Computed values

Q: What does r2SCAN meta-GGA give for YbNiAs (space group P6̄2m, hexagonal) (under an applied pressure of 6 GPa)?
A: The lattice constant a is 6.359 Å, the lattice constant c is 4.117 Å, the density is 10.60 g/cm³, the mean distance to the nearest neighbour is 2.594 Å and the mean distance from the Ni site to its 12 nearest neighbours is 2.805 Å.

Task: estimate the r2SCAN meta-GGA result for Fe5GaIn2 (space group P4/mmm).
Answer: lattice constant a 6.390 Å, lattice constant c 5.687 Å, density 8.276 g/cm³, mean distance to the nearest neighbour 2.616 Å, shortest distance from Fe to its first shell of neighbours 2.560 Å and longest distance from Fe to its first shell of neighbours 3.195 Å

Task: estimate the HSE06 hybrid DFT result for TlNiAlF₆ (space group P312, trigonal) (biaxial ε_∥ = +2.4%, (0001) plane).
Answer: lattice constant a 5.285 Å, lattice constant c 6.020 Å, density 4.608 g/cm³, mean distance to the nearest neighbour 1.967 Å, shortest distance from F to its first shell of neighbours 1.831 Å and longest distance from F to its first shell of neighbours 2.045 Å

Q: What does r2SCAN+D3(BJ) give for ZrSeTe (space group C2/m, monoclinic) (-1.6% [010] uniaxial strain)?
A: The lattice constant a is 14.56 Å, the lattice constant b is 3.829 Å, the lattice constant c is 6.747 Å, the density is 5.849 g/cm³, the mean distance to the nearest neighbour is 2.748 Å and the shortest distance from Zr to its first shell of neighbours is 2.668 Å.

Task: estimate the r2SCAN+D3(BJ) result for TiMo₂TaS₈ (space group P6̄m2, hexagonal) (+1.6% [11̄00] uniaxial strain).
Answer: lattice constant a 3.281 Å, lattice constant c 24.35 Å, density 5.004 g/cm³, mean distance to the nearest neighbour 2.424 Å, shortest distance from S to its first shell of neighbours 2.412 Å and longest distance from S to its first shell of neighbours 2.462 Å

Q: What does r2SCAN meta-GGA give for TaMoCN (space group P3m1, trigonal) (biaxial ε_∥ = +0.5%, (0001) plane)?
A: The lattice constant a is 2.950 Å, the lattice constant c is 22.94 Å, the density is 11.64 g/cm³, the mean distance to the nearest neighbour is 2.204 Å, the shortest distance from N to its first shell of neighbours is 2.177 Å and the longest distance from N to its first shell of neighbours is 2.261 Å.

Q: What does r2SCAN meta-GGA give for TiSi₃NbC₅ (space group P3m1, trigonal)?
A: The lattice constant a is 3.183 Å, the lattice constant c is 13.31 Å, the density is 4.053 g/cm³, the mean distance to the nearest neighbour is 1.930 Å, the shortest distance from Nb to its first shell of neighbours is 2.019 Å and the longest distance from Nb to its first shell of neighbours is 2.172 Å.

Q: What does rev-vdW-DF2 give for PdS₂Cl₆ (space group P1̄, triclinic)?
A: The lattice constant a is 4.318 Å, the lattice constant b is 6.689 Å, the lattice constant c is 8.151 Å, the density is 2.830 g/cm³ and the mean distance to the nearest neighbour is 2.137 Å.

Q: What does r2SCAN meta-GGA give for Ag₂CdZn₃Ga₂S₈ (space group P1, triclinic) (under an applied pressure of 8 GPa)?
A: The lattice constant a is 6.259 Å, the lattice constant b is 6.446 Å, the lattice constant c is 7.679 Å, the density is 4.933 g/cm³ and the mean distance to the nearest neighbour is 2.274 Å.

Task: estimate the r2SCAN+D3(BJ) result for C₁₁H₇AuIN (space group P1̄, triclinic) (under an applied pressure of 2 GPa).
Answer: lattice constant a 4.402 Å, lattice constant b 9.389 Å, lattice constant c 11.85 Å, density 3.357 g/cm³, mean distance to the nearest neighbour 1.244 Å and shortest distance from H to its first shell of neighbours 1.079 Å
Experimentally, C11H7AuIN (P-1) has a = 4.74, b = 9.804, c = 12.383 Å (single crystal, 296 K, single-crystal X-ray diffraction, on the paper's own axes).

Task: estimate the r2SCAN meta-GGA result for Au3Ag2Zn (space group Cmmm) (-1.5% uniaxial strain along [100]).
Answer: lattice constant a 4.065 Å, density 14.32 g/cm³, mean distance to the nearest neighbour 2.803 Å, shortest distance from Ag to its first shell of neighbours 2.815 Å, longest distance from Ag to its first shell of neighbours 3.004 Å and mean transverse strain 0.720 %

Task: estimate the r2SCAN meta-GGA result for Pd6AlSb (space group P4/mmm).
Answer: lattice constant a 3.945 Å, lattice constant c 7.887 Å, density 10.65 g/cm³ and mean distance to the nearest neighbour 2.750 Å